DFT results

* Sillén-type BaBiO2Br in Cmcm, no. 63: HSE06 computed minimum vertical gap between the valence and conduction bands 4.33 eV
* TlGeIO6 in P312, no. 149: r2SCAN net magnetization 0.00 Bohr magnetons per atom
* AlAs/GaAs (cation first, ε = −1% in GaAs): PBEsol magnitude of the barrier strain 1.26 %
* Sc2TiO5 in C2/m, no. 12: a hybrid's calculation of manganese's light (HSE06 ΔSCF on r2SCAN+U's structure, scaled to measurement) Mn⁴⁺ R-line energy 1.81 eV
* Cu3Ag/Rh(111) under −1% strain: RPBE d-band center relative to the Fermi level -2.10 eV, lowest second-layer exchange energy 0.53 eV
* +2% strained Pt/Ir(111): PBE d-band center relative to the Fermi level -2.58 eV, lowest second-layer exchange energy 0.51 eV, residual of OH from the linear scaling relationship (LSR) 0.11 eV, oxygen reduction overvoltage 0.711 V
* CdP2H6I2 in Imma: r2SCAN+rVV10 enthalpy of formation -0.23 eV per atom
* NaInI2 in R-3m, no. 166: r2SCAN+rVV10 crystal density 4.40 g/cm³, decomposition energy ΔE_d (compound minus competing phases) 44 meV per atom, energy of cohesion 2.62 eV per atom